With vdW-DF-cx, we obtain for an aluminum-on-nickel substitution (site 2 of 5) in orthorhombic Fe3CoNi8 [Pmmm, orthorhombic] (Al doping level: 12.5%) a N(E) within ~0.4 eV of EF of 0.932 states/eV per atom, a spin polarisation in the vicinity of the Fermi level of -51.90 % and a largest on-site spin moment of 2.833 Bohr magnetons.
With LDA, we obtain for a (001) surface slab of manganese monoxide (≈11 Å thick, Mn → Cu substitution at the outermost Mn sites) a magnetic moment per atom of 1.30 Bohr magnetons per atom.
With PBE, we obtain for fct iron platinum a magnetic moment per atom of 1.64 Bohr magnetons per atom. In experiments on it, the net moment is 1.7 μB/atom.
With PBE, we obtain for a neutral Al vacancy (site 2 of 2) in Ga2AlAs3 [Pm] (24-atom cell) an average outward movement of the atoms coordinating the defect site of -0.133 Å and a maximum atomic displacement in the host lattice of 0.199 Å.
Calculations on a 2D form of monoclinic ordered W0.5Mo0.5S1.25Te0.75 [Cm, monoclinic] (number of layers: 2) with PBE (remark: doubtful) yield an ionization potential of 4.24 eV.
Calculations on orthorhombic ordered Cd0.75Zn0.25Te0.75Se0.25 [Amm2, orthorhombic] with Stillinger-Weber (force field) yield a S-wave velocity of the polycrystalline material of 1.956 km/s and a Debye temperature (elastic) of 207.2 K.
Calculations on a tetragonal NiIrGe(001) slab [P4/nmm, tetragonal] (slab thickness = 18.3 Å) with PBE yield a N(E) within ~0.2 eV of EF of 0.850 states/eV per atom.
With PBEsol, we obtain for a selenium-on-nitrogen substitution (site 2 of 2) in beta-silicon nitride [P63/m, hexagonal] (1 out of 16) a c-axis length of 2.956 Å, an average distance from the dopant site to its 3 nearest neighbors of 2.261 Å and a volume change per atom of 5.114 %.
With optB88-vdW, we obtain for SnCSi10 [C222] a calculated band gap Eg of 0.24 eV.
Calculations on monoclinic Na3AlGeSe [Cc, monoclinic] with MS2 yield a calculated widest gap in the density of states around EF of 0.772 eV and a calculated energy separation between the highest filled and lowest empty states of 0.772 eV.
Calculations on an iodine-on-selenium substitution in trigonal ordered GaSe0.25S0.75 [P3m1, trigonal] (1 out of 4) with PBE+D4 (remark: doubtful: the moment doesn't fit the electron count, so bands are partly filled on this k-mesh) yield a net spin magnetisation per cell of 0.877 Bohr magnetons and a largest on-site spin moment of 0.059 Bohr magnetons.
With RPBE, we obtain for cubic ordered Zn0.25Hg0.75Te [P-43m, cubic] (remark: doubtful: the k-mesh, or the interpolation on it, may be too coarse) a VRH shear modulus G of 11.57 GPa, a Young's modulus (Voigt–Reuss–Hill average) of 30.87 GPa, a Hill-averaged Poisson ratio of 0.335, a longitudinal sound speed in the polycrystalline material of 2.638 km/s, a S-wave velocity of the polycrystalline material of 1.314 km/s and a Debye temperature (elastic) of 132.3 K.
Calculations on a 2D form of orthorhombic CrGaS2Br2 [Pmm2, orthorhombic] (1-layer slab) with rev-vdW-DF2 yield a largest on-site spin moment of 2.838 Bohr magnetons.
Calculations on a neutral O interstitial in YScSi2O7 [C2] (33-atom cell, from the pure elements) with PBE yield a formation energy E_f of 1.74 eV.
With LDA, we obtain for a sulfur-on-nitrogen substitution (next to 6 Y) in rhombohedral Y2Sc2AlN5 [R3m, rhombohedral] (1 out of 15) (remark: doubtful: it includes the strain energy of another functional's geometry) a substitution energy E_sub of 1.25 eV.
With HSEsol, we obtain for trigonal ordered CdSe0.5Te0.5 [P3m1, trigonal] a calculated lowest direct band-gap energy E_dir of 0.905 eV.
Calculations on an arsenopyrite-type RuSbTe(001) slab [P21/c, monoclinic] (slab thickness = 6.1 Å) with HSE06 (remark: doubtful: the gap is so narrow that the bands may be crossed or inverted) yield a calculated lowest direct band-gap energy E_dir of 0.177 eV. In experiments on bulk RuSbTe (P21/c), the band gap is 0.5 eV.
With EAM (force field), we obtain for PtNiCu2 [C2/m] a VRH shear modulus G of 60.95 GPa, a Young's modulus (Voigt–Reuss–Hill average) of 164.2 GPa, a Hill-averaged Poisson ratio of 0.347, a longitudinal sound speed in the polycrystalline material of 4.387 km/s, a S-wave velocity of the polycrystalline material of 2.125 km/s and a Debye temperature (elastic) of 313.1 K.
Calculations on LuYB8 [Pmc21] with PBEsol yield a heat of formation of -0.60 eV atom⁻¹.
Calculations on a neutral Li interstitial in 2H-CuInO2 [P63/mmc] (32-atom cell, from the pure elements) with PET-OMat-S (machine-learned potential) yield a formation energy E_f of -0.61 eV.
Calculations on a tetragonal Ti4AgCu(110) slab [P4/mmm, tetragonal] (slab thickness = 8.2 Å) with optB88-vdW yield a N(E) within ~0.2 eV of EF of 1.444 states/eV per atom.
With MACE-MPA-0 (machine-learned potential), we obtain for hexagonal Pt2Si3 [P63/mmc, hexagonal] a V/N of 16.0 Å3/atom.
With MACE-MPA-0 (machine-learned potential), we obtain for triclinic ordered Si0.5Ge0.5CO4 [P1, triclinic] a heat of formation of -1.63 eV atom⁻¹.
With PET-OMat-S (machine-learned potential), we obtain for an elemental silver(311) slab (slab thickness = 12.5 Å) a specific surface energy of 0.83 J/m². In experiments on Ag (Fm-3m), the mean surface energy is 1.086 J/m².